DFT results

AgMoFr2I6 (space group Fm-3m, No. 225) / optPBE-vdW / ν (Hill average) 0.326 / polycrystalline longitudinal elastic wave velocity v_l 2.394 km/s / polycrystalline shear wave velocity 1.216 km/s / θ_D from elastic constants 117.3 K
thortveitite-type In2Ge2O7 (space group C2/m) / GAM / calculated minimum vertical band gap 1.875 eV [measured: band gap = 4.43 eV]
AgBiO2 (space group R-3m) / DFT (PBEsol) / volume per atom 18 Å³/atom
rhombohedral graphite (C) (space group R-3m), +2% uniaxial strain along [11-20], other dimensions held / r2SCAN+rVV10 / lowest zone-center optical phonon frequency (negative if imaginary) 880.8 cm⁻¹
alpha-TeO2 (space group P41212), +1.2% uniaxial strain along [100] / r2SCAN+rVV10 / volume per atom 15 Å³/atom [measured: unstrained TeO2 (P41212): volume = 14.70 Å³/atom (diffraction)]
SnHf2O6 (space group P-31m, No. 162) / WC / volume per atom 12 Å³/atom
L12 Ni3Mn (space group Pm-3m, No. 221), -2% uniaxial strain along [001] / hybrid DFT (HSE06) / volume per atom 12 Å³/atom [measured: unstrained Ni3Mn (Pm-3m): volume = 11.60 Å³/atom (diffraction)]
Zn3CdSe3Te (space group P3m1, No. 156) / PET-OMat-S (machine-learned potential) / formation energy per atom -0.6 eV per atom
lithium aluminium oxide (space group I-42d, No. 122) / MACE-MPA-0 (machine-learned potential) / volume per atom 11 Å³/atom [measured: LiAlO2 (P41212): volume = 10.52 Å³/atom (diffraction)]
NiPt2Hf (space group P4/mmm, No. 123) / DFT (PBEsol) / calculated VBM–CBM gap 0.0 eV
platinum digermanide (space group Fm-3m, No. 225) / WC / volume per atom 18 Å³/atom [measured: PtGe2 (Pnnm): volume = 17.39 Å³/atom (diffraction)]
NbZr5N6 (space group P-6m2, No. 187) / SevenNet-l3i5 (machine-learned potential) / C44 119.1 GPa / ν (Hill average) 0.280 / polycrystalline longitudinal elastic wave velocity v_l 7.588 km/s / polycrystalline shear wave velocity 4.195 km/s / θ_D from elastic constants 607.0 K
Ga3NSb2 (space group I-4m2, No. 119), on the lattice of In3NSb2 / DFT (r2SCAN) / DOS within ~0.2 eV of E_F 0.255 states/eV per atom
InVO4 (space group Cmcm) / DFT (r2SCAN) / a-axis length 5.756 Å / b 8.518 Å / c-axis lattice parameter 6.661 Å / density ρ 4.673 g/cc / mean NN distance 1.781 Å / mean interatomic distance between vanadium and its 4 nearest neighbouring atoms 1.721 Å [measured: a = 5.758, b = 8.53, c = 6.587 Å (powder X-ray diffraction, on the paper's own axes); InVO4 (phase not stated): density = 4.61 g/cm³ (crystalline phase)]
BaMn2Sn2 (space group I4/mmm), +0.75% shear strain between [100] and [001] / MACE-MPA-0 (machine-learned potential) (remark: without LO-TO splitting) / highest-frequency Γ mode without LO–TO splitting 167 cm⁻¹
Zr4C3N (space group Pm-3m) / DFT (r2SCAN) / volume per atom 13 Å³/atom
In3Rh2 (space group P-3m1, No. 164), -1.6% uniaxial strain along [0001] / DFT (PBEsol) / DOS within ~0.2 eV of E_F 0.652 states/eV per atom / strain-induced change in total energy 3.198 meV/atom / uniaxial normal stress (compression negative) -3.542 GPa
AgFeS2 (space group I-4) / mTASK / calculated minimum vertical band gap 1.635 eV
elemental silicon (space group Ia-3, No. 206), -1.5% uniaxial strain along [001] / modified Tersoff (force field) / volume per atom 18 Å³/atom [measured: unstrained Si (Ia-3): volume = 18.26 Å³/atom (diffraction)]
PbZnBa2 (space group Fm-3m, No. 225) / PBEsol+D3(BJ) / bulk modulus B_0 37 GPa
ScCd2Ge (space group P4/mmm, No. 123) / PET-OMat-S (machine-learned potential) / formation energy per atom -0.3 eV per atom
AlZnSc2 (space group Cmmm, No. 65) / DFT (LDA) / DOS within ~0.4 eV of E_F 0.656 states/eV per atom
TiGeSi2O8 (space group Immm) / DFT (r2SCAN) / direction-averaged optical dielectric constant 4.378 / long-wavelength refractive index n_∞ averaged over polarisation directions 2.092
Bi2Ti4O11 (space group C2/m), -0.5% uniaxial strain along [010] / HSE12 / calculated minimum vertical band gap 4.481 eV